Calculated properties

At the HSE06 level, ZrTlAl2 [P4/mmm] shows a computed VBM–CBM gap of 0.0 eV. At the optPBE-vdW level, NbSn2Se2Te4 [P3m1] shows a computed VBM–CBM gap of 0.0 eV. According to HSE06, double perovskite La2CoPtO6 (magnetic moments reversed on every other (001) plane) has a computed VBM–CBM gap of 2.9 eV. According to PBEsol+DMFT, delta-NbN (at 1.5 GPa) has a computed VBM–CBM gap of 0.0 eV. Measurements on NbN (Fm-3m) at ambient pressure find a band gap of 0 eV (a metal, no gap). At the r²SCAN level, monoclinic BaSrNi2Sn2 [Cm, no. 8] (biaxially strained by +0.75% in the (001) plane) shows a computed VBM–CBM gap of 0.0 eV. At the HSE06 level, rhombohedral SbBPAs [R3m, no. 160] shows a computed VBM–CBM gap of 0.0 eV. At the HSE03 level, tetragonal SbOCl [P4/nmm, no. 129] (at the lattice parameters of SbOBr) shows a computed VBM–CBM gap of 2.6 eV. According to r²SCAN, ZnMoH6 [R-3m] has a computed VBM–CBM gap of 0.5 eV. According to evGW0@r2SCAN, La2Hf2O7 [C2/m] has a computed VBM–CBM gap of 6.1 eV. In the lab, La2Hf2O7 (amorphous) shows an optical gap of 5.45 eV (film, indirect, annealed at 900 C, transmittance Tauc plot). According to HSE06+D3(BJ), triclinic C4H6N2O4 [P-1, no. 2] (at 3 GPa) has a computed VBM–CBM gap of 4.5 eV. At the HSE06 level, trigonal Mo2Pt2Se7Te [P3m1, no. 156] shows a computed VBM–CBM gap of 0.0 eV. According to PBE0+SOC, Li2SiSO6 [R3] has a computed VBM–CBM gap of 8.0 eV.